DFT results

NaH (space group F-43m, no. 216) by HSE -> calculated smallest direct gap 5.38 eV
NaN3 (space group R-3m, no. 166) by r2SCAN+rVV10 -> calculated smallest direct gap 4.86 eV
ilmenite-type CdTiO3 by HSE -> calculated smallest direct gap 4.79 eV; vs experiment: CdTiO3 (R-3): band gap = 4.03 eV (film, 174.85 nm, UV-Vis transmission)
SnS (space group Pnma, no. 62) by HSE06+D3 -> calculated smallest direct gap 1.24 eV, density 5.40 g/cm3, energy relative to competing phases -101 meV per atom; vs experiment: smallest direct gap = 1.3 eV (alpha-SnS, orthorhombic Pnma, single crystal, 300 K, spectroscopic ellipsometry), density = 5.08 g/cm³ (288 to 298 K)
KLi2Sb (space group Pmmn) by HSE -> calculated smallest direct gap 1.48 eV, density 2.64 g/cm3, energy relative to competing phases -14 meV per atom
RbAg2PS4 (space group I-42m) by HSE -> calculated smallest direct gap 2.77 eV
LiGaSiTe4 (space group I-4, no. 82) by HSE -> calculated smallest direct gap 2.51 eV
HgSnF6 (space group R-3, no. 148) by HSE -> calculated smallest direct gap 4.51 eV
CuZnPS4 (space group I-4, no. 82) by HSE -> calculated smallest direct gap 3.27 eV, density 3.54 g/cm3
MoP2Se2 (space group P63/mmc) by HSE -> calculated smallest direct gap 1.95 eV
GaOF (space group Pna21, no. 33) by HSE -> calculated smallest direct gap 4.74 eV
CsAuSe (space group Cmcm, no. 63) by HSE -> calculated smallest direct gap 2.84 eV